AlAuMn6C2 [P4/mmm]
functional: MACE-MPA-0 (machine-learned potential)
lowest zone-center optical phonon frequency (negative if imaginary): 91.17 cm-1

AuCuBrI [Pmm2], at 6 GPa
functional: DFT-PBEsol
remark: doubtful
lattice parameter b: 4.058 Å
unit-cell edge length c: 6.023 Å

TiTa2NbSi8 [Pmm2]
functional: revTPSS
remark: doubtful: it includes the strain energy of another functional's geometry
E_form: -0.50 eV atom⁻¹

Hg2AsF [P-6m2]
functional: PBE+D3(BJ)
average DOS within approximately ±0.2 eV of the Fermi level: 0.264 states/eV per atom
mean Fermi speed: 5.955 10⁵ m/s

ZB indium arsenide, +0.75% uniaxial strain along [111]
functional: DFT-PBE
volume per atom: 30.0 Å³/atom
measured: unstrained InAs (F-43m): volume 27.79 Å³/atom (diffraction)

V2LiO4 spinel, started as Imma
functional: DFT-PBE
net magnetic moment μ: 0.40 μ_B/atom

SnPb [R-3m]
functional: DFT-PBEsol
average DOS within approximately ±0.2 eV of the Fermi level: 0.541 states/eV per atom
mean Fermi speed: 12.66 10⁵ m/s

Ta4Ti2N3 [C2/m]
functional: MACE-MPA-0 (machine-learned potential)
bulk elastic modulus: 275 GPa

L10 PtCo [P4/mmm]
functional: optB86b-vdW
remark: not the ground state
theoretical electronic band gap: 0.00 eV
measured: PtCo (phase not stated): band gap 0 eV (metallic, no gap)

IrCo [R-3m], +1.2% uniaxial strain along [11-20]
functional: PET-OMat-S (machine-learned potential)
volume per atom: 13.0 Å³/atom

ordered Ta0.4Nb0.6N [R-3m]
functional: DFT-PBE
E_form: -0.95 eV atom⁻¹

WZrS3Se [P3m1], at 6 GPa
functional: rev-vdW-DF2
ΔV/V: -10.07 %

AlIn5N3Sb3 [Pm]
functional: PET-OMAD-S (machine-learned potential)
E_form: 0.05 eV atom⁻¹

InSc2YN4 [Pmmm]
functional: vdW-DF
remark: doubtful
orientationally averaged effective hole mass (harmonic average): 0.699 mₑ

ordered GaP0.25As0.75 [R3m], -3% uniaxial strain along [0001]
functional: GFN1-xTB (tight binding)
energy difference ΔE with respect to the unstrained lattice: 6.655 meV atom⁻¹
σ (uniaxial, tension positive): -3.022 GPa

ordered WSe0.25S1.75 [Cm]
functional: PBE+D3(BJ)
theoretical electronic band gap: 0.85 eV

ordered Sn0.25Si0.75O2 [C2]
functional: DFT-PBE
electron effective mass m*: 0.83 mₑ

Ag4AsF [R-3m], at 2.5 GPa
functional: DFT-PBEsol
ΔV/V: -2.415 %

NiLiOS [R3m], at 8 GPa
functional: RPBE
average DOS within approximately ±0.2 eV of the Fermi level: 0.593 states/eV per atom
mean Fermi speed: 2.684 10⁵ m/s

MnV3O6F2 [Amm2]
functional: PBE+U
E_form: -2.55 eV atom⁻¹

LaCoO3 (lanthanum cobaltite) [Imma]
functional: WC
net magnetic moment μ: 0.24 μ_B/atom
measured: LaCoO3 (phase not stated): saturation moment per atom 0.12 μB (10 K, tensile-strained epitaxial film on LSAT(110), magnetization curve)

rutile manganese(II) fluoride [P42/mnm]
functional: DFT (LDA)
theoretical E_g (direct): 2.107 eV
measured: band gap 9.0 eV (rutile)

VGeSi [I4mm], on the lattice of WGeSi
functional: DFT-PBEsol
average nearest-neighbor distance ⟨d_NN⟩: 2.609 Å
mean distance between the vanadium site and the 10 closest atoms: 2.656 Å

Ni2CN [P4/mmm], on the lattice of V2CN
functional: DFT-PBE
average DOS within approximately ±0.2 eV of the Fermi level: 0.813 states/eV per atom
mean Fermi speed: 3.332 10⁵ m/s
maximum site-projected spin moment: 0.000 μB

Zn3CuO4 [C2/m], -0.5% biaxial strain in the (001) plane
functional: DFT (r2SCAN)
net magnetic moment μ: 0.12 μ_B/atom

AlB3N4 [Pmm2], at 2 GPa
functional: PBE+D3(BJ)
theoretical electronic band gap: 2.04 eV

tetragonal SrHfO3 [I4/mcm]
functional: DFT-PBE
electron effective mass m*: 0.63 mₑ

LiAgTa2O6 [R32], -1.5% biaxial strain in the (0001) plane
functional: PET-OMat-S (machine-learned potential)
volume per atom: 11.6 Å³/atom

Ti2CuAl [P3m1]
functional: DFT-PBE
lattice parameter a: 2.870 Å
unit-cell edge length c: 8.780 Å
theoretical density: 4.937 g/cm^3
average nearest-neighbor distance ⟨d_NN⟩: 2.688 Å

Zn2SeTe [R3m], +2% uniaxial strain along [0001], other dimensions held
functional: DFT-PBEsol
lowest zone-center optical phonon frequency (negative if imaginary): 48.05 cm-1

PbBe3O4 [P-62c]
functional: DFT-PBE
second-order elastic constant C33: 256.5 GPa
second-order elastic constant C44: 47.67 GPa
isotropic Poisson ratio (VRH): 0.294
polycrystalline longitudinal sound velocity: 6.227 km s⁻¹
S-wave velocity of the polycrystalline material: 3.365 km s⁻¹
elastic-constant Debye temperature T_D: 508.8 K

TaZrCSi [R3m], at 3 GPa
functional: PET-MAD-S 1.6 (machine-learned potential)
volume per atom: 14.7 Å³/atom